DFT (LDA) gives InGa5P6 (Pmm2, #25) (+0.75% shear deformation between [100] and [010]) a hole effective mass (harmonic mean over directions) of 0.205 m_0.
GLLB-SC predicts that Ba2PbTiO6 (Fm-3m, #225) ((001)-plane biaxial strain: +3%) has a hole effective mass (harmonic mean over directions) of 1.553 m_0.
revTPSS gives a sheet of Ge2Bi2S5 a hole effective mass (harmonic mean over directions) of 2.872 m_0.
rev-vdW-DF2 predicts that CdGeIn2O5 (P3m1, #156) (with the lattice vectors of CdGeGa2O5) (remark: doubtful) has a hole effective mass (harmonic mean over directions) of 1.282 m_0.
DFT-PBEsol predicts that SiGeC2 (P3m1) (at 2 GPa) has a hole effective mass (harmonic mean over directions) of 0.576 m_0.
rVV10 predicts that CTe2 (carbon ditelluride) (Pbcn, #60) ((001)-plane biaxial strain: -2.4%) (remark: doubtful: the gap is so narrow that the bands may be inverted) has a hole effective mass (harmonic mean over directions) of 0.224 m_0.
GLLB-SC predicts that GeHBr3 (P63, #173) has a hole effective mass (harmonic mean over directions) of 2.405 m_0.
PBEsol+D3(BJ) gives Au3NO3Se (R3c) a hole effective mass (harmonic mean over directions) of 0.996 m_0.
DFT (r2SCAN) gives Ga2Al5Sb7 (R3m) (-1% biaxial strain in the (0001) plane) a hole effective mass (harmonic mean over directions) of 0.164 m_0, a strain energy of 2.369 meV/atom and a mean in-plane normal stress in the tension-positive convention of -1.293 GPa.
r²SCAN+D3(BJ) predicts that C3H9In (P42/n) (remark: doubtful) has a hole effective mass (harmonic mean over directions) of 2.793 m_0.
DFT-PBEsol gives Au2ZnSiSe4 (Pmn21, #31) (-3% strain along [001], no Poisson relaxation) a hole effective mass (harmonic mean over directions) of 0.578 m_0, a strain energy of 4.895 meV/atom and a σ_uniaxial (tensile > 0) of -2.291 GPa.
DFT (r2SCAN) predicts that Sr2CN2Cl2 (P-3m1, #164) (remark: doubtful) has a hole effective mass (harmonic mean over directions) of 3.141 m_0.
DFT (r2SCAN) gives Co4AsP3O4 (Cm, #8) (remark: doubtful) a hole effective mass (harmonic mean over directions) of 3.727 m_0.
DFT-PBEsol gives KTlAu2I4 (I222, #23) (-3.6% biaxial strain in (010), no Poisson relaxation) a hole effective mass (harmonic mean over directions) of 1.412 m_0, a strain energy of 10.25 meV/atom and a mean in-plane normal stress in the tension-positive convention of -1.340 GPa.
DFT (r2SCAN) gives Cs2CaMn2Te4 (C2/m, #12) (remark: not the ground state; doubtful) a hole effective mass (harmonic mean over directions) of 0.524 m_0.
GLLB-SC predicts that AgCN (silver(I) cyanide) (R3m, #160) ((11-20)-plane biaxial strain: -0.5%) has a hole effective mass (harmonic mean over directions) of 1.807 m_0.
LAK gives ordered CsBaP0.5As0.5 (P4mm, #99) (remark: doubtful) a hole effective mass (harmonic mean over directions) of 1.171 m_0.
HSE06+D3(BJ) predicts that C4H5N3O5 (P-1, #2) (P = 1 GPa) (remark: doubtful) has a hole effective mass (harmonic mean over directions) of 2.912 m_0.
r²SCAN+D4 gives C16H11IS (P1) (remark: doubtful) a hole effective mass (harmonic mean over directions) of 6.097 m_0.
DFT (LDA) predicts that CuNCO (P21/m, #11) ((001)-plane biaxial strain: -0.75%) (remark: doubtful) has a hole effective mass (harmonic mean over directions) of 1.737 m_0.
r²SCAN+D3(BJ) gives WSe2 (tungsten(IV) selenide) (P-6m2, #187) (P = 2 GPa) a hole effective mass (harmonic mean over directions) of 1.013 m_0. When WSe2 (monolayer, P63/mmc) is measured, the hole mass is 0.45 m_e (monolayer, temperature dependence of Shubnikov-de Haas oscillation amplitude).
rev-vdW-DF2 predicts that N3Cl (chlorine azide) (Cmc21, #36) (P = 1 GPa) (remark: doubtful) has a hole effective mass (harmonic mean over directions) of 5.922 m_0.
DFT-PBEsol predicts that RbIF6 (R-3m, #166) (remark: doubtful) has a hole effective mass (harmonic mean over directions) of 4.514 m_0.
DFT (r2SCAN) predicts that AgInZnGeTe4 (I-4, #82) has a hole effective mass (harmonic mean over directions) of 0.451 m_0.
rVV10 gives C4H5PO4S (P-1, #2) (remark: doubtful) a hole effective mass (harmonic mean over directions) of 4.541 m_0.
hybrid DFT (HSE06) predicts that 2H-copper aluminum dioxide (+1.5% biaxial strain in (10-10), no Poisson relaxation) (remark: doubtful) has a hole effective mass (harmonic mean over directions) of 3.345 m_0. In the lab, unstrained CuAlO2 (delafossite 3R, R-3m) shows a hole mass of 0.6 m_e (single crystal, in the basal plane, 300 K, ARPES).
EV93 predicts that Na2AlH5 (P4/mmm, #123) ((110)-plane biaxial strain: +1.2%) has a hole effective mass (harmonic mean over directions) of 1.122 m_0 and a median optical transition energy E_med of 7.581 eV.
r²SCAN+D3(BJ) gives C6H4F8N2O6 (P-1, #2) (-0.5% axial strain in the [100] direction) (remark: doubtful) a hole effective mass (harmonic mean over directions) of 5.866 m_0.
rSCAN gives Cs2HgSnS4 (C2, #5) a hole effective mass (harmonic mean over directions) of 2.434 m_0.
DFT (r2SCAN) predicts that BaSr2Bi2O6 (I4/mmm) has a hole effective mass (harmonic mean over directions) of 0.281 m_0.
DFT-PBEsol predicts that Al3BN4 (R3m, #160) has a hole effective mass (harmonic mean over directions) of 0.720 m_0.
DFT (r2SCAN) predicts that ordered AgIn0.5Ga0.5O2 (P-31m, #162) (remark: doubtful) has a hole effective mass (harmonic mean over directions) of 2.090 m_0.